ScInGa2O6 (space group P-3m1), +2% biaxial strain in the (0001) plane; PET-MAD-S 1.6 (machine-learned potential); volume per atom 11.5 Å3/atom
NiMnSb (space group I-4m2); PBE (remark: not the ground state); volume per atom 17.4 Å3/atom [lab value: NiMnSb (F-43m): volume = 17.35 Å³/atom (diffraction)]
o-HfO2 (space group Pca21), +2% uniaxial strain along [100]; PBE; volume per atom 11.4 Å3/atom [lab value: unstrained HfO2 (P21/c): volume = 11.53 Å³/atom (diffraction)]
ZnSiO3 (space group R32); PBE; volume per atom 9.2 Å3/atom [lab value: ZnSiO3 (C2/c): volume = 11.05 Å³/atom (diffraction)]
Ti3Co3Ge2Si (space group P-6), -1% biaxial strain in the (0001) plane; PBEsol; volume per atom 12.9 Å3/atom
Pb2ScNbO6 (space group P4/mmm); PBEsol; volume per atom 13.3 Å3/atom
Hf3Nb4C3N4 (space group Cm), +1% uniaxial strain along [010]; SevenNet-l3i5 (machine-learned potential); volume per atom 11.7 Å3/atom
Sn2ZrTiO6 (space group R3m); MACE-MPA-0 (machine-learned potential); volume per atom 14.4 Å3/atom
L10 NiCu (space group P4/mmm); PET-OMat-S (machine-learned potential); volume per atom 11.2 Å3/atom
Nb4TaN5 (space group R-3m); MACE-MPA-0 (machine-learned potential); volume per atom 11.0 Å3/atom
SnSi2 (space group Fm-3m); MACE-MPA-0 (machine-learned potential); volume per atom 22.4 Å3/atom
Y4Ni16B3C (space group P-6m2); PBE; volume per atom 12.3 Å3/atom
Bi2RuAlO6 (space group P4/mmm); PBEsol+U; volume per atom 11.3 Å3/atom
NbWMoSi6 (space group Fmm2); PET-MAD-S 1.6 (machine-learned potential); volume per atom 13.7 Å3/atom
Er2V12GaGe11 (space group P-6m2); PBE; volume per atom 15.6 Å3/atom
TiSiO4 (space group P21/c); PET-OMat-S (machine-learned potential); volume per atom 9.3 Å3/atom
In4GaSb5 (space group R3m), at 6 GPa; PBE; volume per atom 31.3 Å3/atom
wolframite-type FeWO4, spins ferromagnetic; PBE; volume per atom 11.3 Å3/atom [lab value: FeWO4 (P2/c): volume = 11.31 Å³/atom (diffraction)]
LuNi2B2Ge (space group I4/mmm); MACE-MPA-0 (machine-learned potential) (remark: doubtful: it relaxed to a cell whose proportions differ from the given one's by over 8%); volume per atom 13.2 Å3/atom
AgCuAl2 (space group Pmm2); PBE; volume per atom 15.4 Å3/atom
Zr2TiMoSi8 (space group P2); PBEsol; volume per atom 14.8 Å3/atom
CdZn2S2Se (space group P3m1), -2.4% biaxial strain in the (0001) plane; Stillinger-Weber (force field); volume per atom 21.6 Å3/atom
cubic PbZrO3 (space group Pm-3m); SevenNet-0 (machine-learned potential); volume per atom 14.9 Å3/atom [lab value: PbZrO3 (Pbam): volume = 14.27 Å³/atom (100 K, diffraction)]
HfZrO4 (space group P-4m2); PW91; volume per atom 11.5 Å3/atom